Calculations on PbTi2SnO6 (space group Fm-3m, cubic) (at 8 GPa) with HSE06 hybrid DFT yield a cell parameter a of 7.731 Å, a calculated density of 7.441 g/cm3, a mean nearest-neighbour (NN) spacing of 2.093 Å, a shortest bond length from O to its first coordination sphere of 1.933 Å, a largest O–ligand distance in the first coordination shell of 1.933 Å and a dilatation ΔV/V of -3.678 %.
With PET-OMat-S (machine-learned potential), we obtain for antiperovskite La3InN ((001) plane strained biaxially by +4.5%, remaining dimensions unchanged) (remark: without LO-TO splitting) a highest Γ-point phonon frequency of 280 cm-1.
Calculations on Ge4SPoTe2 (space group Fmm2, orthorhombic) (+2.4% biaxial strain parallel to (001)) with MN15 yield a calculated bandgap energy of 1.88 eV.
With rev-vdW-DF2+SOC, we obtain for K2CuCoH6 (space group P-3m1, trigonal) a calculated bandgap energy of 1.33 eV.
Calculations on Te2PtS6 (space group C2/m, monoclinic) with optPBE-vdW yield a calculated Eg (direct) of 0.708 eV.
With BEEF-vdW, we obtain for Cs2PdO2 (space group Immm) an average volume per atom of 21.6 Å³/atom.
Calculations on titanium (Ti) (space group Pm-3n, cubic) with r2SCAN meta-GGA (remark: doubtful) yield an average volume per atom of 17.8 Å³/atom. Experiment gives Ti (P63/mmc) a volume of 17.64 Å³/atom (diffraction).
With GGA-PBEsol, we obtain for Mg2PN3 (space group Cmc2_1, orthorhombic) (uniaxial [001] strain of +1.5%) a calculated Eg (direct) of 4.344 eV.
Calculations on spinel lithium orthomolybdate with B3PW91 yield an average volume per atom of 10.9 Å³/atom. When Li2MoO4 (R-3) is measured, the volume is 13.49 Å³/atom (150 K, diffraction).
Calculations on WCrSi4C6 (space group P3m1, trigonal) (+2.4% biaxial strain parallel to (0001)) with HSE06 hybrid DFT yield a net magnetic moment μ of 0.17 μ_B/atom.
With LDA (VWN), we obtain for Au5Sn (space group P2/m, monoclinic) a calculated bandgap energy of 0.00 eV. Experimentally, Au5Sn (R32) has a band gap of 0 eV (a metal, no gap).
With DFT-LDA, we obtain for ScInGaCrO6 (space group R3, rhombohedral) a net magnetic moment μ of 0.30 μ_B/atom.
With HSE06 hybrid DFT, we obtain for GaAl5SbAs5 (space group Pmm2) a calculated bandgap energy of 1.67 eV.
Calculations on RePd5 (space group Cmmm) (+2.4% biaxial strain in the (001) plane, other dimensions held) with r2SCAN meta-GGA yield a mean nearest-neighbour (NN) spacing of 2.719 Å, a shortest bond length from Pd to its first coordination sphere of 2.705 Å and a largest Pd–ligand distance in the first coordination shell of 2.982 Å.
Calculations on PbZn4Se5 (space group I-4m2) with GGA-PBEsol yield an average volume per atom of 24.9 Å³/atom.
With r2SCAN meta-GGA, we obtain for TaHf7N4 (space group P3m1, trigonal) (+1.6% biaxial strain parallel to (0001)) a strain component in the direction normal to (0001) of -0.869 %.